Computed values

DFT-HSE06 run on ZnAl2GeN4 (Pmn2_1, orthorhombic) finished: computed band gap = 4.4 eV
DFT-HSE06 run on NaCuHfSe3 (Pnma, orthorhombic) finished: computed least direct gap = 1.13 eV, computed band gap with spin-orbit coupling = 1.10 eV [measured: NaCuHfSe3 (P21/m): band gap = 1.3 eV (powder, diffuse reflectance)]
r2SCAN+rVV10 run on K4P2O6·4H2O (Cc, monoclinic) finished: energy of formation = -1.7 eV per atom
DFT-r2SCAN run on Th3Pd2Ge4 (C2/m, monoclinic) finished: bulk modulus = 118 GPa
DFT-r2SCAN run on Ti6CN (P-31c, trigonal) finished: volume = 14 Å³ per atom
DFT-r2SCAN run on SrW2O6 (021) surface (C2/m, monoclinic) finished: surface energy = 1.0 J/m²
DFT-r2SCAN run on WCr22C6 (Fm-3m) finished: shear modulus = 126 GPa, Young's modulus = 269 GPa
HSE06 with independent particles, at long wavelengths run on Cu2InAlS4 (I-4, tetragonal), wavelength: 589 finished: long-wave refractive index by independent particles on HSE06's bands = 2.41, long-wave birefringence by independent particles on HSE06's bands = 0.012
DFT-r2SCAN run on MgMnAl (Imma, orthorhombic) finished: density = 3.43 g/cm³, energy above competing phases = 98 meV/atom, cohesive energy = 2.96 eV/atom, states at Fermi level = 0.58 per eV per atom
DFT-r2SCAN run on ZrTiC (Pmmn, orthorhombic) finished: energy of formation = -0.6 eV per atom
DFT-r2SCAN run on LiAgAl2Se4 (110) surface (I-4, tetragonal) finished: surface energy = 0.5 J/m²
DFT-r2SCAN run on Fe3Co7 (C2/m, monoclinic) finished: shear modulus = 110 GPa, Young's modulus = 280 GPa
DFT-HSE06 run on barium triselenide (BaSe3) (P-42_1m, tetragonal) finished: computed least direct gap = 1.99 eV [measured: smallest direct gap = 1.7 eV (powder, optical absorption edge)]
DFT-r2SCAN run on Y5Ti3N8 (R-3m) finished: bulk modulus = 204 GPa
DFT-HSE06 run on K2P2S6 (Immm) finished: computed least direct gap = 2.73 eV
DFT-r2SCAN run on YAgHg2F8 (I4/mmm, tetragonal) finished: density = 7.31 g/cm³, cohesive energy = 3.72 eV/atom